Calculated properties

* GeBi$_{6}$Te$_{10}$ [R-3m]: r2SCAN+D3(BJ) formation energy -0.24 eV atom⁻¹ [measured: formation enthalpy -312.8 kJ/mol (powder, 298 K, EMF of concentration cells)]
* RbUF$_{6}$ [R-3]: HSE06 formation energy -3.70 eV atom⁻¹ [measured: RbUF6 (C2/m): formation enthalpy -2720 kJ/mol (298.15 K, solution calorimetry)]
* Y$_{3}$ScO$_{6}$ [R3]: r2SCAN formation energy -3.83 eV atom⁻¹
* Ba3SnTe3S [Cm]: PET-OMAD-S (machine-learned potential) formation energy -1.41 eV atom⁻¹
* Sr$_{2}$TeI$_{2}$ [R-3m]: SCAN+rVV10 formation energy -2.07 eV atom⁻¹
* CrRu$_{6}$Sn [P4/mmm]: LDA (remark: doubtful: it includes the strain energy of another functional's geometry) formation energy 0.17 eV atom⁻¹
* Ag6Cu [R-3]: r2SCAN+SOC formation energy 0.06 eV atom⁻¹
* RuS$_{2}$ [P-3m1]: rev-vdW-DF2 formation energy -0.34 eV atom⁻¹ [measured: RuS2 (Pa-3): formation enthalpy -206 kJ/mol]
* ZnPt$_{4}$Ni$_{2}$Pd$_{2}$ [Imm2]: PBEsol formation energy -0.15 eV atom⁻¹
* Cu$_{3}$AsS$_{4}$ [P-43m]: TM (remark: doubtful: it includes the strain energy of another functional's geometry) formation energy -0.15 eV atom⁻¹ [measured: Cu3AsS4 (enargite, Pmn21): formation enthalpy -179 kJ/mol (298.15 K)]
* ScNbBi [I4/mmm]: PET-OMAD-S (machine-learned potential) formation energy -0.38 eV atom⁻¹
* MgSn$_{3}$Se$_{3}$Te [Pmm2]: SCAN formation energy -0.51 eV atom⁻¹
* Pd$_{5}$Al [Cmmm]: RPA@r2SCAN formation energy -0.44 eV atom⁻¹
* PbSn$_{2}$ZnS$_{4}$ [P4mm]: r2SCAN formation energy -0.46 eV atom⁻¹
* SnSb$_{2}$O$_{6}$ [C2/c]: MACE-MPA-0 (machine-learned potential) formation energy -1.51 eV atom⁻¹
* Mg$_{8}$S$_{3}$Se$_{4}$Te [P4/mmm]: LDA formation energy -1.38 eV atom⁻¹